Calculated properties

monoclinic CrRh₂ (Cm) by PBEsol -> average of the 12 shortest interatomic distances from the Rh site 2.631 Å
L12 Pt₃Sn (Pm-3m) by vdW-DF-cx -> V/N 16 A^3/atom [lab value: volume 16.00 Å³/atom (diffraction)]